BEEF-vdW gives Zr3Se2 (I4/mmm) (remark: without LO-TO splitting) a highest zone-center phonon of 234 cm-1. r2SCAN meta-GGA gives Co4NiNb (F-43m) (in the NbRhCo4 lattice) (remark: doubtful; without LO-TO splitting) a highest zone-center phonon of 365 cm-1. DFT-LDA predicts that boron nitride (F-43m) (applied [110]–[001] shear of +2.25%) (remark: without LO-TO splitting) has a highest zone-center phonon of 1107 cm-1. Measurements on unstrained BN (zinc blende, F-43m) find a highest zone-centre phonon of 1055 cm⁻¹ (UV Raman). DFT (PBEsol) gives In2Zn2MgO6 (R3m) (biaxially strained by +1% in the (11-20) plane) (remark: without LO-TO splitting) a highest zone-center phonon of 698 cm-1. HSE06 hybrid DFT gives Al5RhZr (P4/mmm) (remark: without LO-TO splitting) a highest zone-center phonon of 357 cm-1. r2SCAN meta-GGA gives Zr3MgN (Pmmm) (at a pressure of 12 GPa) (remark: without LO-TO splitting) a highest zone-center phonon of 617 cm-1. DFT (PBEsol) gives Al3GaYN5 (Imm2) (remark: without LO-TO splitting) a highest zone-center phonon of 770 cm-1. PET-OMat-S (machine-learned potential) predicts that GaIn4AsSb4 (Imm2) (at a pressure of 4.5 GPa) (remark: without LO-TO splitting) has a highest zone-center phonon of 217 cm-1.